At the DFT (PBE) level, Cu3Al in P4/mmm, No. 123 shows an electronic DOS in a window of about ±0.4 eV centered on the Fermi energy of 0.310 states/eV per atom.
According to DFT (PBE), a (10-10) slab of Ge3Si in P6_3mc, No. 186 (d_slab = 6.9 Å, hydrogen termination) has an ionization potential of 4.57 eV.
According to PET-OMat-S+D3(BJ) (machine-learned potential), BiSbS2I2 in Pmc2_1, No. 26 has an E_form of -0.59 eV per atom.
At the DFT (PBEsol) level, KLiTa2O6 in C2, No. 5 shows an E_form of -2.70 eV per atom.
According to HSE06@PBE, a (11-20) slab of MgCdSSe in P3m1, No. 156 (6.3 Å thick film) has an ionization potential of 6.59 eV.
According to r2SCAN meta-GGA, nickel substituting for cobalt (Ni_Co) (6-fold site) in pentlandite nonacobalt octasulfide (1 out of 18) has an electronic DOS in a window of about ±0.4 eV centered on the Fermi energy of 0.451 states/eV per atom.
At the r2SCAN meta-GGA level, cadmium substituting for aluminum (Cd_Al) in SrAlSi in P-6m2, No. 187 (1 out of 8) shows a ΔE_sub of 0.12 eV.
According to HSE03, a sheet of 2H-MoTe2 in P63/mmc (1 layer) has a calculated direct band gap of 1.355 eV. In experiments on bulk MoTe2 (P63/mmc), the smallest direct gap is 1.03 eV (room-temperature photoluminescence).